monoclinic MgAg₂MnO₄ [P2/m] by HSE06 => largest spin moment on one atom 2.810 μB
monoclinic Cu₂As₂O₇ [C2/m], uniaxially strained by +1.6% along [001], zero transverse strain by r2SCAN => largest spin moment on one atom 0.704 μB, energy relative to the unstrained cell 0.990 meV/atom, uniaxial stress, positive in tension 2.038 GPa
triclinic FeRh₂S₄ [P1̄], uniaxially strained by +2% along [001], zero transverse strain by HSE06 (remark: doubtful: the result may owe much to the strain of another method's geometry) => largest spin moment on one atom 1.788 μB
SrRuTeO6 [P312], -1.5% biaxial strain in the (0001) plane by SCAN => largest spin moment on one atom 1.494 μB
tetragonal SrCrF₄ [I4/mcm], ferromagnetic by PBEsol+U => largest spin moment on one atom 3.778 μB
rhombohedral Co₂BiSbO₆ [R3̄] by HSE06 => largest spin moment on one atom 2.692 μB
TiCl₃, two-dimensional structure, uniaxial strain εxx = +4%, x ∥ shortest lattice vector by r2SCAN => largest spin moment on one atom 0.893 μB, energy relative to the unstrained cell 3.455 meV/atom, uniaxial stress, positive in tension 0.868 N/m
cubic Sr₂LuFeO₆ [Fm3̄m], biaxially strained by +2% in the (001) plane, cell otherwise fixed by TM (remark: not the ground state) => largest spin moment on one atom 2.369 μB
trigonal Cs₂FeF₆ [P3̄m1], antiferromagnetic order between adjacent (101̄0) planes by HSE12s => largest spin moment on one atom 3.844 μB
Magnéli phase V₈O₁₅, +1.5% axial strain in the [010] direction by HSE06 => largest spin moment on one atom 1.425 μB
tetragonal Li₃PuO₄ [I4/mmm] by r2SCAN+SOC => largest spin moment on one atom 3.232 μB, largest orbital moment on one atom, in size 1.571 μB
trigonal MnPbTeO₆ [P312] by PBEsol (remark: not the ground state) => largest spin moment on one atom 2.640 μB, hole mass (harmonic mean over directions) 2.146 m_e
hexagonal CsGdSe₂ [P6₃/mmc], in the CsGdS₂ lattice by HSE06 => largest spin moment on one atom 6.868 μB
cubic K₂NaUBr₆ [Fm3̄m] by PBEsol => largest spin moment on one atom 2.685 μB
tetragonal Li₂MnSiSe₄ [I4̄2m], (001) in-plane biaxial strain of +0.75% by r2SCANh => largest spin moment on one atom 4.495 μB
rhombohedral RbCeS₂ [R3̄m], shear strain of +6.75% between the [112̄0] and [0001] directions by r2SCAN => largest spin moment on one atom 0.990 μB, energy relative to the unstrained cell 10.01 meV/atom, shear stress 1.572 GPa
rhombohedral PtNiF₂ [R3̄m], (0001) in-plane biaxial strain of +3.6% by HSE06 => largest spin moment on one atom 1.753 μB
orthorhombic BaCr₂O₅ [Pmmn], uniaxially strained by +4.5% along [001], zero transverse strain by PBEsol (remark: doubtful: the result may have an error that comes from the set-up or the analysis) => largest spin moment on one atom 1.486 μB
VCl3, sheet, on the lattice of TiCl3 by LDA => largest spin moment on one atom 1.785 μB
monoclinic TiVO₄ [C2/m] by r2SCAN-L => largest spin moment on one atom 0.936 μB
Ba₂GdSbO₆ double perovskite by GAM => largest spin moment on one atom 6.737 μB
monoclinic MnPt₂Co₃ [C2/m] by PBEsol => largest spin moment on one atom 2.867 μB
RbCaVI2Cl4 [C2], spins alternating (010) planes by WC => largest spin moment on one atom 1.991 μB
cubic TlMnF₃ [Pm3̄m], +2% axial strain in the [001] direction by AM05 => largest spin moment on one atom 4.517 μB [experiment: unstrained TlMnF3 (Pm-3m): ordered moment 4.9 μB (for Mn, neutron powder diffraction)]